DFT-r2SCAN predicts that CuFeSe2 (space group I-42d) has a formation energy of -0.36 eV/atom.
r²SCAN+rVV10 predicts that ordered Hg0.5Cd0.5S (space group R3m) has a formation energy of -0.49 eV/atom.
DFT-r2SCAN predicts that Lu2O5Os (space group C2/m) has a formation energy of -2.81 eV/atom.
Experimentally, Cu2S4SnZn (I-4) has a formation enthalpy of -467.6 kJ/mol, or -0.6058 eV/atom. DFT-r2SCAN predicts that stannite-type Cu2S4SnZn has a formation energy of -0.57 eV/atom.
DFT-PBE gives BNTa3 (space group Pnma) a formation energy of -0.84 eV/atom.
DFT-r2SCAN predicts that B3BeY (space group P4/mbm) has a formation energy of -0.40 eV/atom.
DFT-r2SCAN gives NbMo (space group Cmmm) a formation energy of -0.08 eV/atom.
r²SCAN+rVV10 gives KNaPb2Se3 (space group Cc) a formation energy of -0.89 eV/atom.
DFT-r2SCAN predicts that K3P7 (space group R3m) has a formation energy of -0.46 eV/atom.
DFT-r2SCAN predicts that V5Te4 (space group C2/m) (no spin) has a formation energy of -0.40 eV/atom.
r²SCAN+U predicts that Ba2NiO6U (space group Fm-3m) has a formation energy of -2.94 eV/atom.
r²SCAN+rVV10 predicts that AgCu3S5 (space group P-6m2) has a formation energy of -0.15 eV/atom.
r²SCAN0 gives ordered Cs0.5K0.5CaF3 (space group Cmmm) a formation energy of -3.77 eV/atom.
HSEsol predicts that Hf5O12Rb4 (space group P-3m1) has a formation energy of -3.10 eV/atom.
r²SCAN+rVV10 gives Cr3O16Se9Si11 (space group R-3m) a formation energy of -2.10 eV/atom.
DFT-r2SCAN gives rhombohedral AlF6K2Li a formation energy of -3.49 eV/atom.